First-principles data

1. ZrTa₅Si₄ (P4/m, no. 83): PET-OMat-S (machine-learned potential) volume 16.3 Å³ per atom
2. Ni₃AgSn₂Sb (Cm, no. 8), at p = 8 GPa: GGA-PBEsol volume 15.9 Å³ per atom
3. Ta₂WN₃ (P6̄, no. 174): PET-OMat-S (machine-learned potential) lowest optical phonon at the zone centre (negative if imaginary) 146.7 cm⁻¹
4. MoCoPt₂ (P4/mmm, no. 123): PET-OMat-S (machine-learned potential) formation energy -0.10 eV per atom
5. BaScCoO6 (P312): BEEF-vdW volume 15.5 Å³ per atom
6. NiAlSn (I4mm, no. 107): r²SCAN formation energy -0.02 eV per atom
7. Mg₂AlO₄ (I4/mmm, no. 139): r²SCAN lattice constant a 3.630 Å, lattice constant c 10.43 Å, density 3.373 g/cm³, mean distance to the nearest neighbour 1.856 Å
8. In₂PbMnCl₆ (R3̄, no. 148): r2SCANh magnetic moment 0.50 μB per atom
9. MgLiCuSnSTe₃ (P1, no. 1): AM05 (remark: doubtful: it includes the strain energy of another functional's geometry) formation energy -0.50 eV per atom
10. PbHfS3 (R3c), -1.6% biaxial strain in the (0001) plane: HSE electron effective mass 0.40 electron masses
11. TiScBr₆ (R3̄, no. 148): GAM volume 29.9 Å³ per atom
12. Mo₂VReS₈ (Imm2, no. 44), (010) biaxial strain, ε = +1.2%: rev-vdW-DF2 hole mass (harmonic mean over directions) 0.817 m_e, energy relative to the unstrained cell 3.967 meV/atom, mean in-plane stress, positive in tension 3.115 GPa
13. Ti₅Co₆Ni (Immm, no. 71), shear strain of +0.75% between the [010] and [100] directions: r²SCAN mean distance to the nearest neighbour 2.452 Å, shortest distance from Co to its first shell of neighbours 2.412 Å, longest distance from Co to its first shell of neighbours 2.914 Å
14. hcp Ar (P63/mmc), at 2 GPa: rVV10 electron effective mass 0.48 electron masses; vs measured: Ar (solid, Fm-3m) at ambient pressure: electron mass 0.5 m_e (from Wannier series of Xe impurity, impurity exciton spectra)
15. MnNiV₂O₇ (C2, no. 5), uniaxial [001] strain of -3%: r²SCAN (remark: not the ground state) theoretical band gap 0.94 eV
16. La₂NiCu (Amm2, no. 38), shear strain of +6.75% between the [100] and [001] directions: r²SCAN theoretical band gap 0.00 eV
17. ErPtO₂ (R3̄m, no. 166), lattice parameters set to ErNiO₂ values: GGA-PBEsol largest spin moment on one atom 2.788 μB
18. PdCo₄Ag (F4̄3m, no. 216): EAM (force field) longitudinal speed of sound in a polycrystal 5.133 km/s, transverse speed of sound in a polycrystal 2.540 km/s, elastic Debye temperature 360.9 K
19. TiMoVO6 (P-31c), on the lattice of TiMoTaO6: TASK magnetic moment 0.33 μB per atom
20. Ti₂CoNiSi₂ (R3m, no. 160), +3% (0001) biaxial strain, out-of-plane dimension fixed: GGA-PBEsol energy relative to the unstrained cell 25.76 meV/atom, mean in-plane stress, positive in tension 9.012 GPa
21. Nb₆CuP₂ (P6̄2m, no. 189): HSE lowest optical phonon at the zone centre (negative if imaginary) -81.17 cm⁻¹
22. Mn₄GaC₂As (P6̄m2, no. 187): SCAN density of states within about 0.2 eV of the Fermi level 0.450 states/eV per atom, spin polarisation near the Fermi level -25.83 %, largest spin moment on one atom 2.476 μB
23. ZrGe (F-43m): SOGGA formation energy 0.35 eV per atom
24. MnCoGe (P6₃/mmc, no. 194), uniaxial [112̄0] strain of -0.75%: GGA-PBEsol lattice constant c 5.025 Å, density 8.840 g/cm³, mean distance to the nearest neighbour 2.380 Å, shortest distance from Co to its first shell of neighbours 2.313 Å, longest distance from Co to its first shell of neighbours 2.647 Å, mean transverse strain 0.219 %; vs measured: unstrained MnCoGe (P63/mmc): a = 4.067, c = 5.284 Å (neutron diffraction)